Simulation summary

Compound & Symmetry & Case & Method & Remark & Result & measured \\
\hline
Al3 As3 Mn6 Ta1 & P$\bar{6}$m2, #187 & -3.6% isotropic strain within the (0001) plane & DFT-PBEsol & - & total magnetic moment per atom 0.8 μ_B/atom & - \\
Al1 C4 Si1 Ta6 & P$\bar{6}$m2, #187 & - & PET-OMat-S (machine-learned potential) & without LO-TO splitting & top zone-centre optical mode 644 1/cm & - \\
Au2 I3 & R$\bar{3}$c, #167 & - & LAK & doubtful: it includes the strain energy of another functional's geometry & formation enthalpy -0.1 eV/atom & - \\
Br1 Na1 & Fm$\bar{3}$m, #225 & with the lattice vectors of NaCl & HSE06@PBE & - & calculated band gap E$_{g}$ 6.0 eV & unstrained Br1 Na1 (NaCl structure, Fm-3m): band gap = 7.5 eV \\
Cd2 S2 Se1 Zn1 & P3m1, #156 & - & DFT-PBEsol & - & volume per atom 24 Å^3/atom & - \\
Cd2HgS3 & Imm2 & -2.25% biaxial strain in the (001) plane & DFT-PBE & - & total energy per atom referenced to zero strain 3.719 meV atom⁻¹; average in-plane stress (σ$_{xx}$ + σ$_{yy}$)/2 (tensile > 0) -0.997 GPa & - \\
Mo2 Se3 Te1 & P3m1, #156 & +1.2% isotropic strain within the (0001) plane & GLLB-SC & - & calculated min. direct gap 1.170 eV & Mo2 Se3 Te1 (alloy, P63/mmc): optical gap = 1.42 eV (1 layer, photoluminescence peak) \\
Ga7P5As2 & R3m & +1.5% biaxial strain in the (10-10) plane & DFT-PBE & - & lattice parameter c 68.57 angstrom; crystal density 4.252 g/cm^3; mean NN distance 2.413 angstrom; minimum distance from P to its nearest neighbors 2.406 angstrom; longest P–X distance (X = first-shell neighbor) 2.424 angstrom; (10$\bar{1}$0) out-of-plane strain -0.775 % & - \\
Br1 Cl1 N2 Zr2 & Pmm2, #25 & +1.6% (001) biaxial strain, out-of-plane dimension fixed & PBE+D3(BJ) & - & calculated min. direct gap 1.692 eV & - \\
B2 In1 N3 & P6$_{3}$/mcm, #193 & - & rev-vdW-DF2 & - & volume per atom 12 Å^3/atom & - \\
Ba1 Mn2 O6 Sn1 & P4/mmm, #123 & under 6 GPa pressure & DFT (LDA) & - & mean density of states in a window of roughly ±0.2 eV centred on E$_{F}$ 0.268 states/eV per atom; spin polarization near the Fermi level 34.92 %; maximum site-projected spin moment 2.661 μB & - \\
Ca2 O6 Pb1 Ti1 & P4/mmm, #123 & - & SevenNet-0 (machine-learned potential) & without LO-TO splitting & top zone-centre optical mode 795 1/cm & - \\
Cd4 S1 Se2 Te1 & Cm, #8 & - & PET-MAD-S 1.6 (machine-learned potential) & - & formation enthalpy -0.7 eV/atom & - \\
Nb1 P4 Pd4 V4 & I4/m, #87 & - & DFT-PBE & - & total magnetic moment per atom 0.0 μ_B/atom & - \\
epsilon-InSe & - & - & PBEsol+D3(BJ) & - & arithmetic mean of the Voigt and Reuss shear moduli 18.26 GPa; isotropic Young's modulus in the Voigt–Reuss–Hill (VRH) scheme 46.81 GPa; relative total energy (R3m phase taken as zero) 0.37 meV atom⁻¹; Voigt-Reuss-Hill Poisson ratio ν$_{VRH}$ 0.282 & - \\
C & Fmmm & +1% uniaxial strain along [100] & GFN1-xTB (tight binding) & - & total energy per atom referenced to zero strain 2.799 meV atom⁻¹; applied uniaxial stress (σ > 0 for tension) 10.43 GPa & - \\